[LDA] Sn₂CuAuNi₄ (space group #166), Au(Ni) (q = 0) defect (next to 1 Au, 3 Cu, 6 Ni and 4 Sn), 32-atom cell: density of states within about 0.4 eV of the Fermi energy = 0.491 states/eV per atom
[MS2] Ga₄TeSeS₂ (space group #8): calculated E_g = 1.4 eV
[r2SCAN] VTaNbC3 (space group P3m1), neutral Nb vacancy, 24-atom cell: density of states within about 0.4 eV of the Fermi energy = 0.325 states/eV per atom
[PBE] ZnHgCd₂Te₄ (space group #82): calculated maximum bandgap in the neighbourhood of the Fermi energy = 0.278 eV, calculated highest occupied to lowest unoccupied eigenvalue gap = 0.278 eV
[PBEsol] CaF2 (space group I4/mmm), neutral F vacancy, under +1.5% of biaxial strain in the (001) plane, 24-atom cell: mean outward relaxation of the nearest neighbours around the defect = 0.021 Å, max. displacement of host atoms = 0.031 Å
[r2SCAN] B1 cadmium(II) telluride: calculated E_g = 0.0 eV [experimental value: CdTe (zinc blende, F-43m): band gap = 1.5 eV]
[PBEsol] VTaN₂(100) (space group #44), 4.3 Å film: work function Φ = 4.0 eV
[PBEsol] BiPd₂SrP(110) (space group #107), 8.9 Å film (remark: doubtful: the cells may differ in a second way, such as a distortion that only some of them made, so their differences needn't come from the stated change): work function Φ = 3.7 eV
[optB88-vdW] tetragonal LaC2 (space group I4/mmm), (110) surface, 13.8 Å film: density of states within about 0.2 eV of the Fermi energy = 0.313 states/eV per atom
[PBE] K2NiO2 (space group I4/mmm): a-axis lattice constant = 4.017 Å, c = 12.80 Å, mass density = 2.714 g/cm³, average nearest-neighbor distance ⟨d_NN⟩ = 2.119 Å, average nearest-neighbor distance around K (CN = 5) = 2.831 Å [experimental value: a = 3.953, c = 12.853 Å]
[MACE-MPA-0 (machine-learned potential)] CuAl(010) (space group #11), 5.4 Å film: surface energy = 1.2 J/m2
[BLYP] silver(I) perrhenate(001) (space group #88), 8.5 Å film (remark: doubtful: it includes the strain energy of another functional's geometry): surface energy = 0.0 J/m2
[RPBE] stishovite (SiO2) (space group P42/mnm), (001) surface, 4.0 Å film: EA = 5.0 eV [experimental value: SiO2 (amorphous): electron affinity = 0.9 eV (300 K, approximate)]
[PBEsol+SOC] rhombohedral elemental bismuth(0001) (space group #166), 15.5 Å film: work function Φ = 3.9 eV [experimental value: Bi (rhombohedral, R-3m): work function = 4.2 eV]
[r2SCAN] NiCo₂Si₆(100) (space group #139), 5.6 Å film (remark: doubtful: the cells may differ in a second way, such as a distortion that only some of them made, so their differences needn't come from the stated change): surface energy = 1.8 J/m2
[r2SCAN] KCaCO3F (space group P-6m2), (11-20) surface, 10.3 Å film: ionization potential (IP) = 6.0 eV
[PBE+D3(BJ)] PtVSe₂Te₂ (space group #8): a-axis lattice constant = 12.89 Å, lattice parameter b = 3.716 Å, c = 6.188 Å, mass density = 8.384 g/cm³, average nearest-neighbor distance ⟨d_NN⟩ = 2.516 Å, β (conventional cell) = 118.3 deg
[HSE06@PBE] GeSi₂O₆ (space group #5), Si(Ge) (q = 0) defect, 36-atom cell: calculated maximum bandgap in the neighbourhood of the Fermi energy = 6.645 eV, calculated highest occupied to lowest unoccupied eigenvalue gap = 6.645 eV
[rev-vdW-DF2] NbFeO₂Se₂ (space group #10), two-dimensional structure, 2 layers: work function Φ = 5.5 eV
[PBEsol] FeMnBi₂O₆ (space group #146): net spin moment = 0.7 Bohr magnetons per atom
[HSE06@PBE] BiSbS₃ (space group #160), two-dimensional structure, 2 layers (remark: doubtful): ionization potential (IP) = 6.2 eV
[PBEsol] SiGe₅N₈ (space group #166): average volume per atom = 10 Å³/atom
[PBEsol] dimagnesium silicide(110) (space group #225), 8.9 Å film: average nearest-neighbor distance ⟨d_NN⟩ = 2.694 Å, vertical distance between the film's topmost and bottommost nuclei = 6.710 Å, minimum nearest-neighbour distance = 2.671 Å
[LDA] W₃V(010) (space group #65), 11.1 Å film: calculated E_g = 0.0 eV
[PBE] hexagonal tungsten silicide(0001) (space group #181), 6.6 Å film: work function Φ = 4.4 eV [experimental value: WSi2 (I4/mmm): work function = 4.7 eV (approximate mid-value of reported values)]
[PBE0@PBE] Sr₃AsBr₃ (space group #221): calculated maximum bandgap in the neighbourhood of the Fermi energy = 3.046 eV, calculated highest occupied to lowest unoccupied eigenvalue gap = 3.046 eV
[PBE] InZnScO₄(112̄0) (space group #160), 6.9 Å film: calculated E_g = 1.7 eV
[r2SCAN] AlZnScO₄(112̄0) (space group #160), 4.8 Å film (remark: doubtful: it includes the strain energy of another functional's geometry): surface energy = 1.5 J/m2
[r2SCAN+D3(BJ)-ATM] 2H-CuGaO₂(101̄0) (space group #194), 7.9 Å film: EA = 4.0 eV
[LDA] rock-salt hafnium mononitride (space group #225): density of states within about 0.4 eV of the Fermi energy = 0.300 states/eV per atom, polycrystalline shear modulus in the Voigt-Reuss-Hill approximation = 180.5 GPa, isotropic Young's modulus in the Voigt–Reuss–Hill (VRH) scheme = 453.1 GPa, stiffness matrix element C11 = 711.6 GPa, stiffness matrix element C12 = 107.2 GPa, stiffness matrix element C44 = 126.1 GPa [experimental value: shear modulus = 141 GPa (isotropic average), Young's modulus = 530 GPa (fcc), C11 = 679 GPa (rock salt), C12 = 119 GPa (295 K, neutron scattering), C44 = 150 GPa (295 K, neutron scattering)]
[LDA] ZrSnTe4 (space group P2/m), neutral Sn-on-Te antisite (next to 2 Sn and 1 Zr), 24-atom cell, from the pure elements (remark: doubtful: it includes the strain energy of another functional's geometry): E_form = 0.4 eV
[TPSS] Pb2SSe (space group P4/nmm), (100) surface, 4.3 Å film: calculated direct band gap = 1.889 eV [experimental value: bulk PbS0.5Se0.5 (alloy, Fm-3m): band gap = 0.33 eV (300 K)]